{"compound": "B4SbAs2P", "space_group": "P-42m", "method": "DFT (PBE)", "bulk modulus [GPa]": 127}
{"compound": "Li2TaNbO6", "space_group": "C2/m", "system": "+2.4% uniaxial strain along [100], other dimensions held", "method": "DFT (PBEsol)", "mean distance to the nearest neighbour [Å]": 1.978, "shortest distance from Nb to its first shell of neighbours [Å]": 1.954, "longest distance from Nb to its first shell of neighbours [Å]": 2.044}
{"compound": "LiIr", "space_group": "P-6m2", "method": "DFT (PBE)", "volume [Å³/atom]": 13.5, "measured": "volume 13.36 Å³/atom (diffraction)"}
{"compound": "Ga2Al2PAs3", "space_group": "P-4m2", "system": "+0.5% biaxial strain in the (001) plane", "method": "r2SCAN+D3(BJ)-ATM", "remark": "doubtful", "mean electron effective mass [m_e]": 0.21}